Computed values

Al1 O6 Pd1 Sr2 (I4/m, No. 87)
functional: r2SCAN
ΔH_f: -2.23 eV atom⁻¹

Mn2 Nb1 O24 P6 Ti3 (R3, No. 146)
functional: r²SCAN+U
C15: 0.4 GPa

As2 Ba1 Ge1 (I-42d, No. 122)
functional: r²SCAN+rVV10
band gap pressure coefficient: -47.1 meV/GPa
theoretical V(dE_g/dV): 1.98 eV
theoretical dE_g^dir/d ln V: 5.16 eV
bulk modulus B: 42.1 GPa

Cs1 Mn1 Se2 (C2/c, No. 15)
functional: r²SCAN+rVV10
ΔE_hull: 63 meV/atom
cohesive energy E_c: 3.49 eV atom⁻¹
density: 4.46 g/cc

Ce5 La1 N6 (C2/m, No. 12)
functional: HSE06
magnitude of the largest Ce magnetic moment within atomic spheres: 0.87 μ_B

Cr2Se3 (R-3c)
functional: r2SCAN
μ_Cr: 2.95 μ_B
μ_Se: -0.14 μ_B
experiment: Cr2Se3 (R-3): ordered moment = 2.6 μB (for Cr, 6.5 K, quoted from the magnetic structure study of Adachi et al.)

Cr1 Sb2 Te6 Tl3 (C2/m, No. 12)
functional: HSE06
theoretical minimum direct energy gap: 0.51 eV

Ir1 Mg6 Rh5 (Immm, No. 71)
functional: r2SCAN
Rh 4d electron count per atom (filled states): 8.8
band center ε_4d − E_F of occupied Rh states: -1.72 eV
Ir 5d electron count per atom (filled states): 8.6
band center ε_5d − E_F of occupied Ir states: -1.87 eV